When InScCs2F6 [Fm-3m, No. 225] is calculated with r2SCAN+rVV10, the magnetic moment per atom is 0.00 μB per atom. We ran DFT (r2SCAN) on FeMn4Ge3 [P-31m, No. 162] and found that its magnetic moment per atom is 1.88 μB per atom. Measurements on Mn0.8Fe0.2Ge0.6 (alloy, P63/mcm) find a saturation moment per atom of 1.469 μB (saturation moment per metal atom). We ran DFT (r2SCAN) on BaAu2In [Pnma] and found that its magnetic moment per atom is 0.00 μB per atom. When La4Ge2I3 [P-3m1, No. 164] is calculated with rev-vdW-DF2, the magnetic moment per atom is 0.00 μB per atom. We ran DFT (r2SCAN) on Hf4MgN5 [C2/m, No. 12] and found that its magnetic moment per atom is 0.00 μB per atom. We ran r2SCAN+U on CoMgF6 [R-3, No. 148] (remark: the magnetic order is undecided) and found that its magnetic moment per atom is 0.00 μB per atom. When hexagonal gallium telluride is calculated with r2SCAN+D4, the magnetic moment per atom is 0.00 μB per atom. We ran DFT (r2SCAN) on In2F3 [P2_1/c, No. 14] and found that its magnetic moment per atom is 0.00 μB per atom. We ran optB88-vdW on eta carbide (Fe2C) and found that its magnetic moment per atom is 1.05 μB per atom. As measured, Fe2C (χ, C2/c) has a saturation moment per atom of 1.17 μB. When Ni2Co(PO4)2 [P21/c] is calculated with r2SCAN+U (remark: the magnetic order is undecided), the magnetic moment per atom is 0.23 μB per atom. We ran DFT (r2SCAN) on TiPb3O5 [Pmmn, No. 59] and found that its magnetic moment per atom is 0.00 μB per atom. We ran hybrid DFT (HSE06) on Zn4OTe3 [P-43m] and found that its magnetic moment per atom is 0.00 μB per atom. We ran DFT (r2SCAN) on La2CuAu2 [Immm] and found that its magnetic moment per atom is 0.00 μB per atom. When Sc2AsTe [R-3m, No. 166] is calculated with DFT (r2SCAN), the magnetic moment per atom is 0.00 μB per atom. We ran r2SCAN+rVV10 on In3AgP2Se2 [P-4m2, No. 115] and found that its magnetic moment per atom is 0.00 μB per atom. When CuIn3P2S2 [P-4m2] is calculated with r2SCAN+rVV10, the magnetic moment per atom is 0.00 μB per atom. We ran DFT (PBEsol) on GaNiBa2 [R3m, No. 160] and found that its magnetic moment per atom is 0.00 μB per atom. When NbRhO4 [I4_1md, No. 109] is calculated with hybrid DFT (HSE06), the magnetic moment per atom is 0.00 μB per atom. We ran r2SCAN+rVV10 on CuRbBr2 [Cmcm, No. 63] and found that its magnetic moment per atom is 0.00 μB per atom. When CaFeTeO6 [P312] is calculated with r2SCAN+U (remark: the magnetic order is undecided), the magnetic moment per atom is 0.44 μB per atom. We ran DFT (r2SCAN) on V4Sr4O11 [C2/m, No. 12] and found that its magnetic moment per atom is 0.00 μB per atom. We ran hybrid DFT (HSE06) on PdSr2O3 [C2/c, No. 15] and found that its magnetic moment per atom is 0.00 μB per atom. When GeTeS [P21/c] is calculated with r2SCAN+rVV10, the magnetic moment per atom is 0.00 μB per atom. We ran DFT (r2SCAN) on ZnCa2N [Cmcm, No. 63] and found that its magnetic moment per atom is 0.00 μB per atom.